| formula | symmetry | case | theory | remark | result | experiment |
|---|---|---|---|---|---|---|
| VNiLiO4 | P4122 | temperature: 300 | r2SCAN+U | without scattering by spins | largest principal value of the r2SCAN+U BTE lattice thermal conductivity tensor at room temperature 6.27 W/(m·K); average lattice thermal conductivity of the isotopically pure crystal at room temperature (BTE, r2SCAN+U) 6.15 W/(m·K); BTE-calculated LTC along the a axis at room temperature using r2SCAN+U 6.04 W/(m·K); κ_lat,b (300 K, BTE, r²SCAN+U) 6.04 W/(m·K); phonon thermal conductivity in the c direction at room temperature from the BTE with r2SCAN+U force constants 6.27 W/(m·K) | - |
| ordered LaTe0.75S0.25 | R-3m | - | r2SCAN+rVV10 | - | incompressibility 65 GPa | - |
| V3Nb2Si4 | P21/c | (110)-oriented surface | r²SCAN | - | surface energy 2.16 J m⁻² | - |
| Mo2Ba3O7 | I4/mmm | - | PBE0 | - | calculated energy band gap 2.20 eV | - |
| low cordierite Al4Mg2Si5O18 | - | - | r²SCAN | - | heat of formation -3.14 eV/atom | formation enthalpy = -9161.5 kJ/mol (cordierite, 298.15 K) |
| TaRuO4 | I41md | - | r²SCAN | - | density 8.54 g/cm³; energy relative to competing phases 33 meV atom⁻¹; cohesive energy 6.49 eV/atom; D(EF) 0.08 per eV per atom | - |
| ThSbTe | P4/nmm | - | r2SCAN+rVV10 | - | incompressibility 76 GPa | - |
| SnBaTeO6 | P312 | - | HSE06+D3 | - | atomic volume 15.4 Å³/atom | - |
| Ga6S7 | P21/m | - | r²SCAN | - | atomic volume 20.1 Å³/atom | - |
| CdAg2O4 | I41/amd | - | HSE | - | maximum directional lattice thermal conductivity κ_lat at room temperature (BTE with HSE06 force constants) 22.63 W/(m·K); increase in lattice thermal conductivity on isotopic purification at room temperature (HSE06) 1.68 % | - |
| FeSi-type ZrSb | - | - | r2SCAN+rVV10 | - | incompressibility 113 GPa | - |
| V3NaO7 | C2 | - | r2SCAN+U | - | density 3.44 g/cm³; energy relative to competing phases 9 meV atom⁻¹ | - |
| perovskite ScHoO3 | - | - | HSE | 4f levels left out | calculated energy band gap 6.39 eV | ScHoO3 (Pnma): band gap = 5.95 eV (film, ellipsometry) |
| MoVTiSe4 | Cm | - | r²SCAN | - | magnetic moment per atom 0.00 μ_B/atom | - |
| NbNa5O5 | C2/c | - | HSE | - | calculated energy band gap 4.18 eV | - |
| Ga2BaSb2O7 | R32 | - | r2SCAN+rVV10 | - | atomic volume 17.8 Å³/atom | - |